Simulation summary

r2SCAN+rVV10 gives trigonal CdNa2Se2 (P3m1) (remark: without LO-TO splitting) a highest phonon wavenumber at q = 0 (without LO–TO splitting) of 254 cm⁻¹.

r2SCAN+rVV10 predicts that Mg2BeBr6 (P-31m) (remark: without LO-TO splitting) has a highest phonon wavenumber at q = 0 (without LO–TO splitting) of 339 cm⁻¹.

DFT-r2SCAN predicts that monoclinic niobium oxyphosphate (NbPO5) (P2/m) (remark: without LO-TO splitting) has a highest phonon wavenumber at q = 0 (without LO–TO splitting) of 1272 cm⁻¹.

DFT-r2SCAN predicts that orthorhombic AuC3N3Zn (Ima2) (remark: without LO-TO splitting) has a highest phonon wavenumber at q = 0 (without LO–TO splitting) of 2290 cm⁻¹.

r2SCAN+rVV10 predicts that orthorhombic potassium pentaselenide (K2Se5) (Cmcm) (remark: without LO-TO splitting) has a highest phonon wavenumber at q = 0 (without LO–TO splitting) of 258 cm⁻¹.

r2SCAN+rVV10 gives molybdomenite (lead selenite) (remark: without LO-TO splitting) a highest phonon wavenumber at q = 0 (without LO–TO splitting) of 793 cm⁻¹.

DFT-r2SCAN gives rhombohedral LiO6Sr3Ta (R-3c) (remark: without LO-TO splitting) a highest phonon wavenumber at q = 0 (without LO–TO splitting) of 748 cm⁻¹.

r2SCAN+rVV10 gives cubic Cl2KTl (Fm-3m) (remark: without LO-TO splitting) a highest phonon wavenumber at q = 0 (without LO–TO splitting) of 146 cm⁻¹.

DFT-r2SCAN predicts that tetragonal BaCl3Li (I4/mcm) (remark: without LO-TO splitting) has a highest phonon wavenumber at q = 0 (without LO–TO splitting) of 316 cm⁻¹.

DFT-r2SCAN gives orthorhombic cesium arsenate (Cs3AsO4) (Imm2) (remark: without LO-TO splitting) a highest phonon wavenumber at q = 0 (without LO–TO splitting) of 798 cm⁻¹.

r2SCAN+rVV10 gives orthorhombic CsHgSe3Y (Cmcm) (remark: without LO-TO splitting) a highest phonon wavenumber at q = 0 (without LO–TO splitting) of 207 cm⁻¹.

DFT-HSE06 predicts that monoclinic Hg2MoO8Te2 (C2/c) (remark: without LO-TO splitting) has a highest phonon wavenumber at q = 0 (without LO–TO splitting) of 1002 cm⁻¹.

DFT-r2SCAN gives rhombohedral F3KPb (R3c) (remark: without LO-TO splitting) a highest phonon wavenumber at q = 0 (without LO–TO splitting) of 382 cm⁻¹.

DFT-r2SCAN predicts that Ruddlesden-Popper Al2La2O7Sr (I4/mmm) (remark: without LO-TO splitting) has a highest phonon wavenumber at q = 0 (without LO–TO splitting) of 759 cm⁻¹.

r2SCAN+rVV10 gives monoclinic Cl2I3Sc (C2/c) (remark: without LO-TO splitting) a highest phonon wavenumber at q = 0 (without LO–TO splitting) of 330 cm⁻¹.

r2SCAN+D4 predicts that cinnabar-type HgSe (P3221) (remark: without LO-TO splitting) has a highest phonon wavenumber at q = 0 (without LO–TO splitting) of 224 cm⁻¹. Experiment gives HgSe (F-43m) a highest zone-centre phonon of 133 cm⁻¹ (90 K, Raman scattering).